- MnTiGeO5 (P-1, #2), (110) surface: r2SCAN+U surface energy γ 0.81 J m⁻²
- Cs2LiAsO3 (P21/m, #11): HSE06 theoretical Eg (direct) 4.08 eV, theoretical E_gap with SO coupling 3.96 eV, crystal density 4.15 g cm⁻³, formation energy ΔEcp relative to the most competing phases 19 meV per atom
- Ti3Ta3C4N2 (P-3m1), (01-14) surface: r2SCAN surface energy γ 1.61 J m⁻²
- RuOs (Pmma), spin-orbit: if heavy: Eliashberg theory (on r2SCAN's linear response, with PBEsol's spin-orbit correction) r2SCAN superconducting coherence length in the clean limit, including any spin-orbit correction 1611 nm, electron–phonon coupling constant times mean square phonon energy (r2SCAN, including any spin–orbit correction) 218 meV²
- GeS (Cmcm), gap: HSE06, wavelength: 589, thickness: 500: r2SCAN+D4 with independent particles and HSE06's gap spread in the absorption edge across light polarizations 1.72 eV, abs. coeff. (589 nm) 13.73 per μm, photovoltaic efficiency limit for an absorber thickness of 500 nm 20.4 %, ε∞ (IPA) 9.15 [observed: GeS (Pnma): electronic permittivity = 14.8 (along c)]
- MgAl2O4 (P4122): r2SCAN bulk modulus B0 213 GPa [observed: MgAl2O4 (spinel, Fd-3m): bulk modulus = 194 GPa (K' fixed at 4, high-pressure X-ray diffraction)]
- LiC6 (Cmmm, #65): r2SCAN formation energy per atom 0.02 eV atom⁻¹
- Ba3MgTe2S3 (P21, #4), (100) surface: r2SCAN+rVV10 surface energy γ 0.31 J m⁻²